Computed values

Task: estimate the hybrid DFT (HSE06) result for RbCdIn<sub>2</sub>P<sub>3</sub> (No. 40).
Answer: theoretical band gap 0.79 eV

Q: What does DFT (r2SCAN) give for EuTl (No. 221)?
A: The net moment is 0.00 μB/atom.

Task: estimate the r2SCAN+U result for rubidium manganese trifluoride (No. 194).
Answer: energy of formation -2.92 eV/atom

Q: What does DFT-PBE give for AcTe<sub>2</sub> (No. 129)?
A: The net moment is 0.00 μB/atom.

Q: What does DFT-PBE give for LiRh<sub>2</sub>Ga (No. 225)?
A: The density is 8.91 g/cm³, the energy above competing phases is -88 meV/atom, the cohesive energy is 4.43 eV/atom and the states at Fermi level is 0.70 per eV per atom.

Task: estimate the r2SCAN+rVV10 result for LaRh(BO<sub>3</sub>)<sub>2</sub> (No. 148).
Answer: net moment 0.00 μB/atom

Task: estimate the hybrid DFT (HSE06) result for Hf<sub>2</sub>N<sub>2</sub>Te (No. 194).
Answer: theoretical band gap 0.00 eV

Task: estimate the DFT (r2SCAN) result for Na2CuF4 (P21/c).
Answer: volume 12.0 Å³/atom
In experiments on Na2CuF4 (P21/c), the volume is 12.26 Å³/atom (diffraction).

Q: What does r2SCAN+U give for YMnFeO<sub>4</sub> (No. 160)?
A: The net moment is 0.00 μB/atom.

Q: What does r2SCAN+rVV10 give for ordered CuTe<sub>0.5</sub>Se<sub>1.5</sub> (No. 185)?
A: The density is 5.60 g/cm³, the energy above competing phases is 99 meV/atom and the cohesive energy is 3.18 eV/atom.

Q: What does hybrid DFT (HSE06) give for AlGeSbO<sub>6</sub> (No. 102)?
A: The theoretical band gap is 3.92 eV.

Q: What does hybrid DFT (HSE06) give for CsLaRhH<sub>5</sub> (No. 129)?
A: The theoretical least direct gap is 0.34 eV.

Q: What does DFT-PBE give for orthorhombic chromium mononitride (No. 59)?
A: The bulk modulus is 251 GPa.
Measurements on CrN (Pnma) find a bulk modulus of 262 GPa (powder, 295 K, synchrotron XRD in a diamond-anvil cell).

Q: What does r2SCAN+U+rVV10 give for MnRuBr<sub>5</sub> (No. 1)?
A: The density is 4.94 g/cm³ and the energy above competing phases is 69 meV/atom.

Task: estimate the r2SCAN+U, by a search for non-collinear orders result for Ni4Mn5F18 (P321).
Answer: net moment with spins free to turn 17 μB per formula unit

Task: estimate the DFT-PBE result for Fe<sub>2</sub>MoO<sub>6</sub> (No. 131).
Answer: volume 33.5 Å³/atom

Task: estimate the DFT (r2SCAN) result for L12 MnNi<sub>3</sub>.
Answer: theoretical band gap 0.00 eV
In experiments on it, the band gap is 0 eV (ordered fcc, metallic, no gap).

Task: estimate the r2SCAN+U result for Na<sub>2</sub>CoGeO<sub>4</sub> (No. 13).
Answer: net moment 0.00 μB/atom

Q: What does DFT (r2SCAN) give for Zr5In3Al (P63/mcm)?
A: The net moment is 0.00 μB/atom.

Q: What does r2SCAN+U give for MnAlF<sub>5</sub> (No. 15)?
A: The energy of formation is -3.47 eV/atom.

Q: What does HSEsol give for RbAu3Se2 (P63/mmc)?
A: The net moment is 0.00 μB/atom.

Task: estimate the DFT (r2SCAN) result for Gd3Ru2Ge3 (Cmcm).
Answer: energy of formation -0.77 eV/atom

Q: What does r2SCAN0 give for yttrium polyphosphate (No. 9)?
A: The theoretical least direct gap is 8.88 eV, the density is 2.84 g/cm³ and the energy above competing phases is 11 meV/atom.

Task: estimate the r2SCAN+U result for Li2RaCoO4 (I-42m).
Answer: net moment 0.62 μB/atom

Task: estimate the DFT (r2SCAN) result for Na<sub>2</sub>BaMg(PO<sub>4</sub>)<sub>2</sub> (No. 147).
Answer: density 3.90 g/cm³, energy above competing phases -28 meV/atom and cohesive energy 5.34 eV/atom

Task: estimate the DFT (r2SCAN) result for MoSBr (No. 216).
Answer: theoretical least direct gap 1.09 eV

Task: estimate the DFT (r2SCAN) result for Ru2AsP3 (Pm).
Answer: density 6.76 g/cm³, energy above competing phases 14 meV/atom and cohesive energy 4.89 eV/atom

Task: estimate the DFT (r2SCAN) result for Ni<sub>2</sub>IrSi (No. 74).
Answer: net moment 0.21 μB/atom

Task: estimate the r2SCAN+U result for Cs<sub>2</sub>FeF<sub>7</sub> (No. 139).
Answer: energy of formation -2.37 eV/atom

Q: What does DFT (r2SCAN) give for Ni<sub>3</sub>Fe<sub>2</sub>GeO<sub>8</sub> (No. 160)?
A: The net moment is 0.43 μB/atom.

Q: What does DFT (r2SCAN) give for Sr<sub>2</sub>Pt<sub>2</sub>Cd (No. 71)?
A: The density is 9.04 g/cm³, the energy above competing phases is 1 meV/atom, the cohesive energy is 4.02 eV/atom and the states at Fermi level is 0.45 per eV per atom.

Q: What does hybrid DFT (HSE06) give for ordered Cs<sub>0.5</sub>Na<sub>0.5</sub>TlWO<sub>4</sub> (No. 164)?
A: The theoretical band gap is 5.25 eV.